Computed values

1. CaCl$_{2}$ in Fm$\bar{3}$m, (110) surface plane, 11.7 Å slab: HSEsol EA 1.4 eV
2. YCoO$_{3}$ in R$\bar{3}$c, (11$\bar{2}$0) surface plane, 10.6 Å slab: DFT (PBE) EA 4.8 eV
3. Ge$_{2}$STe in Cm, (010) surface plane, 4.0 Å slab: revPBE EA 3.7 eV
4. wurtzite CdS, (10$\bar{1}$0) surface plane, 10.9 Å slab: PBE+D3(BJ) EA 4.5 eV [observed: CdS (P63mc): electron affinity 4.66 eV (photoemission ionisation energy minus band gap)]
5. InGaAl2N4 in Cm, (010) surface, 4.9 Å film: DFT-LDA EA 4.6 eV
6. SnSi$_{3}$ in C2/m, (100) surface plane, film thickness: 9.9 Å, termination: H: AM05 EA 3.6 eV
7. rock-salt BaS, (110) surface plane, 8.9 Å slab: PBE0@PBE EA 1.1 eV [observed: BaS (cubic, Fm-3m): electron affinity 0.84 eV (800 K)]
8. In$_{2}$PSb in P3m1, (11$\bar{2}$0) surface plane, 6.6 Å slab: DFT (PBEsol) EA 4.4 eV
9. KCaCO$_{3}$F in P$\bar{6}$m2, (11$\bar{2}$0) surface plane, 12.7 Å slab: PBE+D3 EA 1.7 eV
10. GaAlP$_{2}$ in P3m1, (11$\bar{2}$0) surface plane, 3.9 Å slab: LAK EA 3.6 eV
11. alpha-KHF$_{2}$, (100) surface plane, 10.9 Å slab: DFT (PBE) EA 0.8 eV
12. monoclinic Zn3SSeTe(010) slab in Cm, no. 8, 4.1 Å film: DFT-LDA EA 3.3 eV